[GW (G₀W₀@LDA)] 2H-AlN: calculated band gap = 5.66 eV [expt.: band gap 6.2 eV (2H, 300 K)]
[vdW-DF-cx] HfTiGe2O8 (space group C222) (remark: doubtful: it includes the strain energy of another functional's geometry): energy of formation = -2.50 eV per atom
[r2SCANh] chalcopyrite ZnSnAs2, under 1.5 GPa: calculated band gap = 0.72 eV [expt.: ZnSnAs2 (I-42d) at ambient pressure: band gap 0.7 eV]
[GGA-PBE] HfZrO4 (space group R-3m) (remark: doubtful: it includes the strain energy of another functional's geometry): energy of formation = -3.45 eV per atom
[DFT-LDA] SnSb2Se2Te2 (space group R-3m), +1.6% isotropic strain within the (0001) plane: density of states within about 0.2 eV of the Fermi level = 0.353 states/eV per atom, mean in-plane stress, positive in tension = 0.995 GPa
[Tersoff (force field)] 4H-SiC, uniaxial strain ε = -1% along [11-20]: volume = 10.3 Å³ per atom [expt.: unstrained SiC (R3m): volume 10.35 Å³/atom (diffraction)]
[MS2] PbHfO3 (space group P4mm): volume = 14.0 Å³ per atom [expt.: PbHfO3 (Pbam): volume 14.10 Å³/atom (100 K, diffraction)]
[GGA-PBEsol] HfSTe, freestanding sheet, isotropic in-plane strain of +1.2%: density of states within about 0.2 eV of the Fermi level = 0.198 states/eV per atom, energy relative to the unstrained cell = 1.979 meV/atom, mean in-plane stress, positive in tension = 0.847 N/m